Simulation summary

Crystal & Space group & Case & Theory & Remark & Result & expt. \\
\hline
NbW & Pm-3m, No. 221 & - & rSCAN & - & near-Fermi-level density of states (DOS, window half-width ≈ 0.2 eV) 0.597 states/eV per atom; average Fermi velocity 8.034 10⁵ m/s & - \\
Si & Pm-3m & +2% biaxial strain in the (111) plane, other dimensions held & GFN1-xTB (tight binding) & - & near-Fermi-level density of states (DOS, window half-width ≈ 0.2 eV) 0.655 states/eV per atom; average Fermi velocity 7.899 10⁵ m/s; ΔE vs. the undeformed cell 12.20 meV per atom; average in-plane normal stress (+ tensile, − compressive) 5.231 GPa & - \\
Ga3AlN2AsP & Cm & - & r²SCAN & doubtful & near-Fermi-level density of states (DOS, window half-width ≈ 0.2 eV) 0.055 states/eV per atom & - \\
NbZrC & P3m1, No. 156 & - & PBEsol & - & near-Fermi-level density of states (DOS, window half-width ≈ 0.2 eV) 1.009 states/eV per atom; average Fermi velocity 2.712 10⁵ m/s & - \\
zinc-blende SnGe & - & - & r²SCAN & doubtful & near-Fermi-level density of states (DOS, window half-width ≈ 0.2 eV) 0.015 states/eV per atom & - \\
Ni$_4$GeSi$_3$ & Pm, No. 6 & - & PBE & - & near-Fermi-level density of states (DOS, window half-width ≈ 0.2 eV) 0.263 states/eV per atom & - \\
L12 Fe$_3$Ga & Pm-3m, No. 221 & - & r²SCAN & - & near-Fermi-level density of states (DOS, window half-width ≈ 0.2 eV) 0.361 states/eV per atom; average Fermi velocity 3.417 10⁵ m/s; spin polarization near E$_F$ -49.60 %; maximum spin magnetic moment on a single atom 2.531 μB & Fe3Ga (Fm-3m): ordered moment 1.7 μB (for Fe) \\
HfNbAlC & P-3m1, No. 164 & - & LDA & - & near-Fermi-level density of states (DOS, window half-width ≈ 0.2 eV) 0.310 states/eV per atom & - \\
Ga$_2$InAsSb$_2$ & P3m1, No. 156 & - & PBE & - & near-Fermi-level density of states (DOS, window half-width ≈ 0.2 eV) 0.072 states/eV per atom & - \\
Ba & Im-3m, No. 229 & - & PBE+D3(BJ) & - & near-Fermi-level density of states (DOS, window half-width ≈ 0.2 eV) 1.073 states/eV per atom; second-order elastic constant C$_{11}$ 8.12 GPa; second-order elastic constant C$_{12}$ 8.14 GPa; second-order elastic constant C$_{44}$ 10.27 GPa & C11 12.6 GPa (single crystal), C12 8 GPa (single crystal), C44 10 GPa (bcc) \\
Mg2Ni3Ga & R-3m & +4.5% uniaxial strain along [1-100] & PBEsol & - & near-Fermi-level density of states (DOS, window half-width ≈ 0.2 eV) 0.474 states/eV per atom; ΔE vs. the undeformed cell 13.85 meV per atom; σ (uniaxial, tension positive) 7.238 GPa & - \\
Ga$_2$NP & P-3m1, No. 164 & - & vdW-DF-cx & - & near-Fermi-level density of states (DOS, window half-width ≈ 0.2 eV) 0.324 states/eV per atom; average Fermi velocity 9.167 10⁵ m/s & - \\
MnP-type PtGe & Pnma & - & r2SCAN+rVV10 & - & near-Fermi-level density of states (DOS, window half-width ≈ 0.2 eV) 0.236 states/eV per atom & - \\
VHfS2Se2 & - & sheet & PW91 & - & near-Fermi-level density of states (DOS, window half-width ≈ 0.2 eV) 0.474 states/eV per atom; spin polarization near E$_F$ 83.62 %; maximum spin magnetic moment on a single atom 1.359 μB & - \\
InB3N2P2 & P-6m2 & - & rVV10 & - & near-Fermi-level density of states (DOS, window half-width ≈ 0.2 eV) 0.071 states/eV per atom & - \\
Ta$_3$W$_3$N$_4$ & P4mm, No. 99 & +0.75% uniaxial strain along [001] & WC & - & near-Fermi-level density of states (DOS, window half-width ≈ 0.2 eV) 0.273 states/eV per atom & - \\
CoNiIn & P3m1, No. 156 & - & LDA & - & near-Fermi-level density of states (DOS, window half-width ≈ 0.2 eV) 1.143 states/eV per atom; spin polarization near E$_F$ -46.64 %; maximum spin magnetic moment on a single atom 0.971 μB & - \\
δ-AuSn & P6$_3$/mmc, No. 194 & +2% uniaxial strain along [1-100] & PBEsol & - & near-Fermi-level density of states (DOS, window half-width ≈ 0.2 eV) 0.333 states/eV per atom; average Fermi velocity 11.24 10⁵ m/s; ΔE vs. the undeformed cell 0.938 meV per atom; σ (uniaxial, tension positive) 0.737 GPa & - \\
Sr$_2$RuNbO$_6$ & P4/mmm, No. 123 & +3% biaxial strain in the (001) plane & SCAN & - & near-Fermi-level density of states (DOS, window half-width ≈ 0.2 eV) 0.508 states/eV per atom; maximum spin magnetic moment on a single atom 0.001 μB & - \\
Au$_3$Ag$_3$Sn$_2$ & Pmm2, No. 25 & - & r²SCAN & - & near-Fermi-level density of states (DOS, window half-width ≈ 0.2 eV) 0.294 states/eV per atom & - \\
InAlAs$_2$ & P-3m1, No. 164 & - & PBEsol+D3(BJ) & - & near-Fermi-level density of states (DOS, window half-width ≈ 0.2 eV) 0.382 states/eV per atom; average Fermi velocity 6.547 10⁵ m/s & - \\
TiSTe & - & 2D sheet, -1% biaxial strain in its plane & PBE & doubtful & near-Fermi-level density of states (DOS, window half-width ≈ 0.2 eV) 0.433 states/eV per atom & - \\
Sr$_2$SnNbO$_6$ & P4/mmm, No. 123 & at 9 GPa & r²SCAN & - & near-Fermi-level density of states (DOS, window half-width ≈ 0.2 eV) 0.307 states/eV per atom & - \\
CuAlOSe & R3m, No. 160 & - & optB88-vdW+U & - & near-Fermi-level density of states (DOS, window half-width ≈ 0.2 eV) 0.225 states/eV per atom; average Fermi velocity 4.870 10⁵ m/s & - \\